compound & space group & system & method & remark & top zone-centre optical mode [1/cm] & expt. \\
\hline
ZrVN2 & P-3m1, trigonal & biaxial ε∥ = -4.5%, (0001) plane & SevenNet-l3i5 (machine-learned potential) & without LO-TO splitting & 550 & - \\
CdZnSSe & P3m1, trigonal & at a pressure of 6 GPa & PBE+D3(BJ) & without LO-TO splitting & 314 & - \\
wurtzite SiGe & P63mc, hexagonal & biaxial ε∥ = +3.6%, (0001) plane & Tersoff (force field) & without LO-TO splitting & 429 & Si0.5Ge0.5 (diamond-type random alloy, Fd-3m): highest zone-centre phonon = 490 cm⁻¹ (film, 300 K, Raman scattering) \\
SrAl2ZrO6 & Imm2, orthorhombic & - & MACE-MPA-0 (machine-learned potential) & without LO-TO splitting & 747 & - \\
CdZnTe2 & P3m1 & - & PET-MAD-S 1.6 (machine-learned potential) & without LO-TO splitting & 175 & - \\
selenium & P3121, trigonal & biaxial ε∥ = +3%, (0001) plane & PBE+D3(BJ) & without LO-TO splitting & 209 & unstrained Se (trigonal selenium, P3121): highest zone-centre phonon = 237 cm⁻¹ (single crystal, A1, Raman) \\
Sb2SeTe2 & C2/m, monoclinic & - & PET-OMAD-S+D3(BJ) (machine-learned potential) & without LO-TO splitting & 178 & Sb2SeTe2 (rhombohedral tetradymite-type, R-3m): highest zone-centre phonon = 168 cm⁻¹ (300 K, polarised micro-Raman) \\
Hg2SSe & P3m1, trigonal & - & SevenNet-0 (machine-learned potential) & without LO-TO splitting & 250 & - \\
Bi3Te2Se & P3m1, trigonal & - & PET-OMat-S+D3(BJ) (machine-learned potential) & without LO-TO splitting & 155 & - \\
CdPtH6 & R-3, rhombohedral & - & DFT-PBE & without LO-TO splitting & 2091 & - \\
CdZnO2 & R3m & +1% biaxial strain in the (11-20) plane & PBE+D4 & without LO-TO splitting & 524 & - \\
Al2PSb & R3m, rhombohedral & biaxial ε∥ = +1%, (0001) plane & DFT-PBE & without LO-TO splitting & 406 & - \\
TaNbN2 & P-6m2 & - & PET-OMat-S (machine-learned potential) & without LO-TO splitting & 635 & - \\
Au2AlSn & P-6m2 & -0.75% uniaxial strain along [0001] & DFT-PBEsol & without LO-TO splitting & 204 & - \\
Sc2YN3 & Immm, orthorhombic & at the lattice parameters of Sc2InN3 & PET-OMat-S (machine-learned potential) & without LO-TO splitting & 560 & - \\
Sb2STe2 & R3m, rhombohedral & at a pressure of 6 GPa & PBEsol+D3(BJ) & without LO-TO splitting & 230 & - \\
half-Heusler MgAuSn & - & at a pressure of 3 GPa & DFT-PBE & without LO-TO splitting & 213 & - \\
TlGaBi2 & P-4m2 & - & DFT-PBEsol & without LO-TO splitting & 86 & - \\
CdZnS2 & P-4m2, tetragonal & - & DFT (LDA) & without LO-TO splitting & 317 & - \\
In2PAs & P-4m2, tetragonal & biaxial ε∥ = +1.6%, (110) plane & GFN1-xTB (tight binding) & without LO-TO splitting & 322 & - \\
scandium aluminate & C2/m, monoclinic & - & MACE-MPA-0 (machine-learned potential) & without LO-TO splitting & 742 & - \\
AgHfS2 & R3m, rhombohedral & - & SevenNet-l3i5 (machine-learned potential) & without LO-TO splitting & 291 & - \\
SnWO5 & Pmn21, orthorhombic & - & PET-MAD-S 1.6 (machine-learned potential) & without LO-TO splitting & 967 & - \\
InCu7O4 & C2/m, monoclinic & - & MACE-MPA-0 (machine-learned potential) & without LO-TO splitting & 627 & - \\